{"compound": "Co1 N2 Ta1", "space_group": "No. 166", "method": "DFT (r2SCAN)", "volume [Å³ per atom]": 10.0}
{"compound": "Ba3 S3 Sb1 Sc1 Te1", "space_group": "No. 147", "method": "r2SCAN+rVV10", "formation energy [eV per atom]": -2.02}
{"compound": "Bi1 Cl1 O1", "space_group": "No. 166", "method": "r2SCAN+rVV10", "bulk modulus [GPa]": 35, "expt.": "Bi1 Cl1 O1 (P4/nmm): bulk modulus = 54 GPa (nanostructure, high-pressure X-ray diffraction)"}
{"compound": "I1 La1 O1", "space_group": "No. 129", "method": "r2SCAN+rVV10", "formation energy [eV per atom]": -3.10}
{"compound": "Ge1 K1 Nb1 O5", "space_group": "No. 2", "method": "r2SCAN+rVV10", "change of the mean refractive index with pressure [10⁻³ per GPa]": 11.12, "largest stress-optic coefficient [per TPa]": 13.9, "largest acousto-optic figure of merit for longitudinal sound [10⁻¹⁵ s³/kg]": 37.50, "largest Brillouin figure n⁷p²/ρv [10⁻⁹ m² s/kg]": 872}
{"compound": "Co1 Fe1 Li2 O4", "space_group": "No. 166", "method": "r2SCAN+U", "formation energy [eV per atom]": -1.79}
{"compound": "Cr1 O2 Sr1", "space_group": "No. 123", "method": "r2SCAN+U", "magnetic moment [μB per atom]": 0.00}
{"compound": "F4 Fe1 V1", "space_group": "No. 65", "method": "r2SCAN+U", "volume [Å³ per atom]": 12.3}
{"compound": "CoCu", "space_group": "P-3m1", "method": "DFT (r2SCAN)", "shear modulus [GPa]": 75, "Young's modulus [GPa]": 199}
{"compound": "Li1 Mo1 O2", "space_group": "No. 216", "method": "strained cells' levels (r2SCAN, without spin-orbit coupling)", "electrons' deformation potential [eV]": 1.2}
{"compound": "Ge16 In4 Li12 Mg1 Zn12", "space_group": "No. 217", "method": "DFT (r2SCAN)", "contrast of the reflectance between polarisations at 633 nm [points]": 0, "redness a* less yellowness b*": 2.0}
{"compound": "N1 O1 Ta1", "space_group": "No. 29", "system": "wavelength: 193", "method": "HSE06 with independent particles, at long wavelengths", "long-wave refractive index by independent particles on HSE06's bands": 2.56, "long-wave birefringence by independent particles on HSE06's bands": 0.113}
{"compound": "Mg1 Mo2 O7", "space_group": "No. 14", "method": "G0W0@r2SCAN (with r2SCAN's spin-orbit coupling added)", "calculated least direct gap by G0W0 with spin-orbit coupling [eV]": 6.68, "calculated excess of the least direct gap over the band gap by G0W0 with spin-orbit coupling [eV]": 0.00}
{"compound": "orthorhombic CoTe2", "space_group": "No. 58", "method": "DFT (r2SCAN)", "bulk modulus [GPa]": 75}
{"compound": "ordered Cs2.5Rb0.5InBiAs", "space_group": "No. 8", "system": "(001)-oriented surface", "method": "r2SCAN+rVV10", "remark": "may be polar", "surface energy [J/m²]": 0.26}
{"compound": "Sn1 Te2", "space_group": "No. 164", "method": "r2SCAN+rVV10", "density [g/cm³]": 6.42, "energy above competing phases [meV/atom]": 50, "cohesive energy [eV/atom]": 2.97, "states at Fermi level [per eV per atom]": 0.32}
{"compound": "ordered Cd0.5Zn0.5As", "space_group": "No. 29", "system": "carriers: holes", "method": "HSE06 with spin-orbit coupling where it matters, averaged at 300 K, over all directions", "mean hole mass in HSE06 [mₑ]": 0.38}
{"compound": "Sb2 Sr4 Te1", "space_group": "No. 122", "method": "r2SCAN+rVV10", "formation energy [eV per atom]": -1.51}
{"compound": "Bi3 Ho8 O8 Te1", "space_group": "No. 12", "method": "DFT (r2SCAN)", "width of the clear window above the lowest plasmon [eV]": 1.00, "width of the hyperbolic range of photon energy [eV]": 1.57, "chroma C*": 10, "lightness L*": 58, "redness a*": 6, "yellowness b*": 8}
{"compound": "Cu2 Li3 Zn4", "space_group": "No. 164", "system": "(01-12)-oriented surface", "method": "DFT (r2SCAN)", "surface energy [J/m²]": 1.03}
{"compound": "Hg2 In1 Li1 S4", "space_group": "No. 121", "method": "hybrid DFT (HSE06)", "calculated band gap [eV]": 1.77}
{"compound": "Al1 W3", "space_group": "No. 225", "method": "DFT (r2SCAN)", "density [g/cm³]": 15.46, "energy above competing phases [meV/atom]": 226, "cohesive energy [eV/atom]": 6.73, "states at Fermi level [per eV per atom]": 0.79}
{"compound": "Cu2 Te3 Ti1", "space_group": "No. 59", "system": "temperature: 300", "method": "r2SCAN+rVV10", "lattice thermal conductivity along c at 300 K by the Boltzmann equation in r2SCAN [W/(m K)]": 0.58}
{"compound": "ScCoBC", "space_group": "P4/nmm", "method": "DFT (PBEsol)", "formation energy [eV per atom]": -0.50}
{"compound": "Bi2 Mn1 O6 Ti1", "space_group": "No. 4", "method": "DFT (r2SCAN)", "shear modulus [GPa]": 33, "Young's modulus [GPa]": 83}
{"compound": "F6 Mg1 Ni1", "space_group": "No. 148", "method": "DFT (r2SCAN)", "volume [Å³ per atom]": 11.0}
{"compound": "Cu1 F1 P1 Sr1", "space_group": "No. 129", "method": "r2SCAN+rVV10, from the optical spectrum", "plasma energy of the free electrons [eV]": 2.41}
{"compound": "MgTe", "space_group": "P6422", "system": "(10-10) surface", "method": "r2SCAN+rVV10", "remark": "perhaps lowered by a distortion", "surface energy [J/m²]": 0.43}
{"compound": "Ca4 Nd1 O5", "space_group": "No. 12", "method": "DFT (r2SCAN)", "remark": "4f moments left out", "magnetic moment [μB per atom]": 0.00}
{"compound": "FeOCl-type ZrNI", "system": "temperature: 900, bands: hse06, carriers: electrons, doping: 18", "method": "strained cells' stresses (r2SCAN+rVV10)", "longitudinal modulus, as AMSET was given it [GPa]": 79}
{"compound": "P4 Ru1", "space_group": "No. 15", "method": "DFT (r2SCAN)", "magnetic moment [μB per atom]": 0.00}
{"compound": "Mo1 S6 W2", "space_group": "No. 156", "system": "temperature: 300", "method": "Boltzmann equation in r2SCAN+rVV10", "mean lattice thermal conductivity in r2SCAN with dispersion forces at 300 K [W/(m K)]": 103.6, "mean width of the phonons, as a share of their frequency, at 300 K by the Boltzmann equation in r2SCAN [%]": 0.16, "share of the lattice thermal conductivity that is tunnelling between modes at 300 K by the Boltzmann equation in r2SCAN [%]": 0.05}